Simulation summary

## Li2MgSe4Si (Pna21)
r2SCAN+rVV10 results
formation enthalpy: -1.13 eV per atom

## BReW (C2/m)
r2SCAN meta-GGA results
formation enthalpy: -0.18 eV per atom

## HO6V3 (Cm)
HSE06 hybrid DFT results
formation enthalpy: -2.37 eV per atom

## ScZrGe (P4/nmm)
r2SCAN meta-GGA results
formation enthalpy: -0.75 eV per atom

## Cl6MoW (C2)
r2SCAN+U results
formation enthalpy: -1.18 eV per atom

## AuCo4Lu (F-43m)
r2SCAN meta-GGA results
formation enthalpy: -0.15 eV per atom

## FH4NSe3 (P-1)
r2SCAN+D4 results
formation enthalpy: -0.58 eV per atom

## CrH2Li3O2 (I4/mmm)
r2SCAN meta-GGA results
formation enthalpy: -1.46 eV per atom

## manganous ferrite (Pmn21)
r2SCAN+U results
formation enthalpy: -1.68 eV per atom
measured: MnFe2O4 (Fd-3m): formation enthalpy -1.82 eV/atom (298 K, thermochemical tables)

## α-cuprous tetrachloroaluminate
r2SCAN+D4 results
formation enthalpy: -1.43 eV per atom

## PSiV (P4/nmm)
DFT-LDA results
formation enthalpy: -0.63 eV per atom

## tetragonal zirconium(IV) oxide
HSE06 hybrid DFT results
formation enthalpy: -3.57 eV per atom
measured: ZrO2 (baddeleyite, P21/c): formation enthalpy -258.2 kcal/mol

## N3Re2Si (P-3m1)
r2SCAN meta-GGA results
formation enthalpy: -0.31 eV per atom

## AlPO4 (P63mc)
r2SCAN+U results
formation enthalpy: -2.94 eV per atom
measured: AlPO4 (phase not stated): formation enthalpy -1733.8 kJ/mol (single crystal, 298 K)

## AgCuF5 (P-1)
r2SCAN meta-GGA results
formation enthalpy: -1.53 eV per atom

## NdFe4P12 (Im-3)
DFT (PBE) results
formation enthalpy: -0.63 eV per atom